DFT results

r²SCAN, from the Fermi surface gives Zr3Cd (No. 221) an average plasma frequency of 3.25 eV.
r²SCAN+rVV10 predicts that 1T-HfS2 (P-3m1) has a net magnetization of 0.0 μ_B/atom.
DD-r²SCANH with spin-orbit coupling gives Ca2RhH7 (No. 166) an Eg^dir − Eg (DD-r2SCANH) of 0.00 eV.
derived from perturbation theory for the dielectric response (r²SCAN) gives KGe2SbTe4 (R-3m) a largest principal refractive index of 5.43 and an average Born effective charge of Sb of 7.25 e.
DFT (r2SCAN) gives BaCo2Ge2O7 (No. 15) an average volume per atom of 14 Å³/atom.
DFT (r2SCAN) predicts that ThSbTe2 (Amm2) has a bandwidth of hyperbolic dispersion of 0.56 eV, a C* value in CIELAB colour space of 4, a L* of 72, a red–green coordinate a* of 0.00, a CIELAB b* of 4 and a minimum plasma energy over polarizations of 0.14 eV.
DFT (r2SCAN) gives β-Zn2P2O7 (C2/m) a min. mode Gruneisen parameter at Γ (wavenumbers over 50 cm⁻¹) of -1.87, a mode Grüneisen parameter of the highest-frequency zone-center phonon of 0.87, a frequency shift per unit pressure of the highest Gamma-point phonon of 7.32 cm⁻¹ per GPa, a highest zone-centre vibrational wavenumber excluding the longitudinal-optical (LO) shift of 1120 cm^-1, a pressure shift rate dν/dP of the highest-wavenumber Raman band of 4.49 cm⁻¹ per GPa and a hydrostatic bulk modulus of 134 GPa.
r²SCAN+rVV10 predicts that NaCdSb (No. 62) has an electron effective mass for density of states calculations of 0.30 mₑ, a smallest principal value of the conduction-band effective mass tensor of 0.10 mₑ, a maximum directional electron effective mass of 2.94 mₑ, an energy of the next band above the CBM at the same k-point, relative to the CBM of 0.15 eV, a density of states effective mass of holes mdh of 0.81 mₑ and a hole effective mass in the lightest direction of 0.29 mₑ.
r²SCAN+rVV10 predicts that BiOI (Pnma) has an E_form of -1.0 eV atom⁻¹.
r²SCAN+rVV10 gives Na3Br (No. 129) an average volume per atom of 33 Å³/atom.
r²SCAN+rVV10 gives potassium chlorite (KClO2) (No. 63) a crystallographic density Dx of 2.58 g/cm³, a formation energy with respect to competing phases of 336 meV/atom and an atomisation energy per atom of 2.82 eV atom⁻¹.
r²SCAN+rVV10 gives NaMnSb (Cmcm) a crystallographic density Dx of 4.63 g/cm³ and an atomisation energy per atom of 2.89 eV atom⁻¹. Experiment gives NaMnSb (Cu2Sb type, P4/nmm) a density of 4.39 g/cm³ (measured density).
DFT (r2SCAN) gives Ti3Fe3CoAl (Pmm2) a theoretical band-gap energy of 0.0 eV.
the Bethe-Salpeter equation (on r²SCAN's bands) gives zircon-type scandium vanadate (No. 141) a BSE binding energy of the lowest singlet exciton of 0.734 eV and an exciton singlet–triplet splitting of 359.8 meV.
DFT (r2SCAN) gives NiAlSi (No. 216) a spectral width of the transparent region above the lowest plasmon frequency of 0.00 eV, a bandwidth of hyperbolic dispersion of 0.00 eV, a C* value in CIELAB colour space of 22, a L* of 54, a red–green coordinate a* of 8 and a CIELAB b* of -21.
DFT (r2SCAN) predicts that LiTi4Si4 (No. 12) has a highest zone-centre vibrational wavenumber excluding the longitudinal-optical (LO) shift of 659 cm^-1, a lowest optic-mode frequency ω_opt,min of 135 cm^-1 and a r.m.s. frequency √⟨ω²⟩ of the vibrational modes of 324 cm^-1.
r²SCAN+rVV10 gives Rb2Se5 (C2/m) an average volume per atom of 30 Å³/atom. As measured, Rb2Se5 (P212121) has a volume of 32.22 Å³/atom (diffraction).
DFT (r2SCAN) predicts that ordered K0.5Li1.5Au (No. 129) has a theoretical band-gap energy of 0.0 eV.
DFT (r2SCAN) predicts that CsYHgTe3 (No. 63) has a high-frequency relative permittivity of 6.81.
DFT (r2SCAN) predicts that Ti2Nb7S (No. 38) has a majority-minus-minority spin polarisation of the current of 0.0 %, a min. plasma freq. over all directions of 2.18 eV, a max. eigenvalue of the ωp tensor of 5.75 eV, a ρ0λ of 8.4 10⁻¹⁶ Ω m², a lowest principal value of the ρλ tensor of 6.0 10⁻¹⁶ Ω m² and a highest ρλ among the transport axes of 39.9 10⁻¹⁶ Ω m².
hybrid DFT (HSE06) predicts that ordered Ag2Se0.5S0.5 (No. 11) has a theoretical smallest valence-to-conduction band separation at the same k-point of 1.77 eV, a crystallographic density Dx of 6.40 g/cm³ and a formation energy with respect to competing phases of -2 meV/atom. As measured, Ag2Se0.5S0.5 (aguilarite, P21/c) has a density of 7.59 g/cm³.
DFT (r2SCAN) predicts that RuZn (No. 221) has a largest atom-resolved magnetic moment of 1.08 μB, a saturation magnetic polarisation Js of 0.50 T, a magnitude of the spin polarisation P at the Fermi energy of 49 % and a FM stabilisation energy against the most favourable competing order of 71 meV per magnetic atom.
DFT (r2SCAN) predicts that K2TeI4 (No. 123) (without spin polarization) has an E_form of -1.0 eV atom⁻¹.
HSE06+D3 gives TlGaSe2 (I4/mcm) a net magnetization of 0.0 μ_B/atom.
r²SCAN+rVV10 gives Sr2PI (No. 166) a crystallographic density Dx of 4.05 g/cm³, a formation energy with respect to competing phases of -75 meV/atom and an atomisation energy per atom of 3.90 eV atom⁻¹.
optB86b-vdW gives silver cyanate (AgOCN) (No. 11) an E_form of -0.3 eV atom⁻¹. As measured, AgOCN (P21/m) has a formation enthalpy of -88.3 kJ/mol (298.15 K).
DFT (r2SCAN) gives MoZn3 (No. 221) a crystallographic density Dx of 8.66 g/cm³, a formation energy with respect to competing phases of -43 meV/atom, an atomisation energy per atom of 2.59 eV atom⁻¹ and a total DOS at the Fermi energy of 0.21 per eV per atom.
r²SCAN+rVV10 gives bismuth tellurobromide (BiTeBr) (No. 156) a theoretical smallest valence-to-conduction band separation at the same k-point of 1.44 eV. In experiments on BiTeBr (P3m1), the smallest direct gap is 0.5 eV (295 K, absorption edge).
DFT (r2SCAN) gives Mg6AuGa2 (P-62m) a crystallographic density Dx of 4.53 g/cm³, a formation energy with respect to competing phases of 6 meV/atom, an atomisation energy per atom of 2.43 eV atom⁻¹ and a total DOS at the Fermi energy of 0.35 per eV per atom.
DFT (r2SCAN) predicts that Th2N2S (No. 164) has a crystallographic density Dx of 8.96 g/cm³, a formation energy with respect to competing phases of -290 meV/atom and an atomisation energy per atom of 7.16 eV atom⁻¹. In experiments on it, the density is 9.04 g/cm³ (Ce2O2S type, X-ray density, X-ray diffraction).
DFT (r2SCAN) gives YCdPb (No. 189) an E_form of -0.4 eV atom⁻¹.
GW (G0W0@r²SCAN) gives AlSb (F-43m) (start: r²SCAN) a theoretical band-gap energy of 2.0 eV. Measurements on AlSb (F-43m) find a band gap of 1.6 eV (zincblende, 0 K).